DFT results

1. rhombohedral C5Sb4 (R3c): HSE06+D3(BJ) calculated band gap 0.19 eV
2. orthorhombic Ca2PtO4 (Cmmm): PBEsol transverse speed of sound in a polycrystal 3.021 km/s, elastic Debye temperature 414.2 K
3. Ga4PAsSb2 (Pmm2), +1.5% uniaxial strain along [010]: r²SCAN volume 25.2 Å³ per atom
4. tetragonal AgCuBi (I4mm), on the lattice of AgCuIn: PET-OMAD-S (machine-learned potential) lowest optical phonon at the zone centre (negative if imaginary) 107.1 cm⁻¹
5. monoclinic In2S3 (C2/m), +3% biaxial strain in the (001) plane: CAM-B3LYP+SOC calculated smallest direct gap 4.386 eV [observed: unstrained In2S3 (β, I41/amd): smallest direct gap = 2.03 eV (300 K, optical)]
6. tetragonal Ga2AlP2As (I-4m2), at 2 GPa: PBEsol (remark: without LO-TO splitting) top optical phonon 441 cm⁻¹
7. α-CF4, at 1 GPa: rVV10 volume 11.6 Å³ per atom [observed: CF4 (C2/c) at ambient pressure: volume = 13.32 Å³/atom (diffraction)]
8. monoclinic BiOI (C2/m): r²SCAN+D4 calculated band gap 1.65 eV [observed: BiOI (P4/nmm): band gap = 1.77 eV]
9. monoclinic SnPt3Se8 (C2/m): rVV10 energy of formation -0.35 eV per atom
10. orthorhombic La2Co8AlGa (Immm): HSE06 energy of formation -0.31 eV per atom
11. RbK3Zn2As2H2 (Pm), -2.4% uniaxial strain along [001]: GW (G0W0 from PBEsol) calculated smallest direct gap 2.714 eV
12. BaCaCuAg (Amm2): r²SCAN+SOC volume 29.9 Å³ per atom
13. cubic SrAg4In (F-43m): PET-OMat-S (machine-learned potential) energy of formation -0.23 eV per atom
14. FeC2N2S2 (C2/m), +1.5% uniaxial strain along [100], other dimensions held: HISS (remark: not the ground state) net moment 0.57 μB per atom
15. SnGe12Si3 (P3m1): BEEF-vdW energy of formation 0.05 eV per atom
16. LaAgZnAl2 (I-4m2): r²SCAN energy of formation -0.42 eV per atom
17. CaZn2H3O3F3 (Cm): SevenNet-0+D3(BJ) (machine-learned potential) energy of mixing from CaHOF and ZnHOF in the R3m structure 0.448 meV/atom
18. A15 Nb3Si (Pm-3n), -0.5% uniaxial strain along [110]: WC density of states within about 0.2 eV of the Fermi level 1.357 states/eV per atom
19. TiMo5RuAg (Pmm2): PBEsol (remark: without LO-TO splitting) top optical phonon 323 cm⁻¹
20. tetragonal Rb2NaAuO (P4/mmm): SOGGA11 (remark: doubtful) mean electronic relative permittivity 4.684, long-wavelength refractive index (mean over directions) 2.164
21. rhombohedral Ag2TlBiCl6 (R3), +2% biaxial strain in the (0001) plane: vdW-DF3-opt1 volume 27.2 Å³ per atom
22. trigonal CdGeTeO6 (P312): MACE-MPA-0 (machine-learned potential) volume 12.5 Å³ per atom
23. cubic LiMgPdSn (F-43m): PBEsol energy of formation -0.62 eV per atom
24. trigonal YAgSe2 (P3m1), on the lattice of YAgS2: HSE06 calculated band gap 2.30 eV
25. Ru4NiPdAl4 (Amm2), -0.5% uniaxial strain along [001]: MACE-MPA-0 (machine-learned potential) (remark: without LO-TO splitting) top optical phonon 307 cm⁻¹
26. Hg2Mg2Se3Te (P-4m2): PET-OMat-S (machine-learned potential) elastic constant C44 17.08 GPa, Poisson's ratio (Hill average) 0.351, longitudinal speed of sound in a polycrystal 3.239 km/s, transverse speed of sound in a polycrystal 1.552 km/s, elastic Debye temperature 166.8 K
27. orthorhombic NbTaW2Si2 (Fmm2): WC density of states within about 0.2 eV of the Fermi level 0.768 states/eV per atom
28. B33 ZrNi: PBEsol transverse speed of sound in a polycrystal 2.142 km/s, elastic Debye temperature 285.2 K [observed: Debye temperature = 270 K (CrB type)]
29. tetragonal MoPt2Ag (P4/mmm): PBEsol+DMFT largest lasting moment of a d shell in the paramagnet 0.129 μB, largest instantaneous moment of a d shell 1.775 μB, mass enhancement of the quasiparticles 1.067
30. Li3Sc3Ag3Al2Ga (Imm2), +0.5% biaxial strain in the (001) plane: PBEsol calculated band gap 0.00 eV
31. monoclinic Pb4Sn2SeSTe4 (C2): AM05 energy of formation -0.37 eV per atom
32. rhombohedral ScGaZnO4 (R3m), +0.75% biaxial strain in the (0001) plane: rVV10 volume 11.9 Å³ per atom